DFT results

Task: estimate the r2SCAN+rVV10 result for monoclinic Ag<sub>2</sub>Br<sub>10</sub>Ca<sub>3</sub>K<sub>2</sub> (C2/m).
Answer: volume 30 Å³ per atom

Q: What does RPBE give for the (001) surface of Ca2MgZn2 (P4/mbm)?
A: The adsorption energy of H by RPBE is -0.52 eV.

Q: What does r2SCAN+rVV10 give for the (010) surface of orthorhombic KP<sub>3</sub>Si<sub>3</sub> (Pmn2<sub>1</sub>)?
A: The surface energy is 0.4 J/m².

Task: estimate the HSE06 hybrid DFT result for orthorhombic CdF<sub>7</sub>Ta (Cmcm).
Answer: calculated band gap 7.2 eV

Q: What does r2SCAN meta-GGA give for cubic AlAu<sub>2</sub>Pa (Fm-3m)?
A: The volume is 20 Å³ per atom.

Task: estimate the r2SCAN meta-GGA result for hexagonal Cu<sub>5</sub>NaS<sub>3</sub> (P6<sub>3</sub>22).
Answer: magnetic moment 0.0 μB per atom

Task: estimate the r2SCAN+rVV10 result for PbThSi2O8 (I-4m2).
Answer: magnetic moment 0.0 μB per atom

Task: estimate the HSE06 hybrid DFT result for monoclinic AsLiO<sub>3</sub> (C2/c).
Answer: calculated least direct gap 5.45 eV

Task: estimate the r2SCAN+rVV10 result for tetragonal CsP<sub>2</sub>Pt<sub>2</sub> (I4/mmm).
Answer: density 8.13 g/cm³, energy above competing phases 135 meV/atom, cohesive energy 4.57 eV/atom and states at Fermi level 0.41 per eV per atom

Task: estimate the r2SCAN+rVV10 result for the (11-21) surface of hexagonal Mo<sub>2</sub>N<sub>3</sub>Sr (P-6m2).
Answer: surface energy 1.1 J/m²

Task: estimate the the Hubbard-I limit (on PBEsol, with multiplets scaled to measurement) result for tetragonal ClHYb (P4/nmm).
Answer: f ion's valence in the Hubbard-I limit 2

Task: estimate the r2SCAN+rVV10 result for PbZn2SnO6 (R-3).
Answer: density 7.84 g/cm³ and cohesive energy 4.22 eV/atom

Q: What does r2SCAN meta-GGA give for cubic O<sub>7</sub>Ti<sub>2</sub>Tl<sub>2</sub> (Fd-3m)?
A: The density is 7.87 g/cm³, the energy above competing phases is 85 meV/atom, the cohesive energy is 5.13 eV/atom and the states at Fermi level is 0.03 per eV per atom.

Q: What does RPBE give for the (001) surface of monoclinic Ag<sub>10</sub>PdSb (C2/m) (remark: relaxed again to a volume 12% larger than its try's)?
A: The adsorption energy of S by RPBE is 0.41 eV.

Task: estimate the DFT (PBE) result for cubic AsNi<sub>3</sub> (Pm-3m).
Answer: formation energy -0.1 eV per atom

Task: estimate the r2SCAN meta-GGA result for orthorhombic Si<sub>4</sub>SrY<sub>4</sub> (Pmmn).
Answer: formation energy -0.8 eV per atom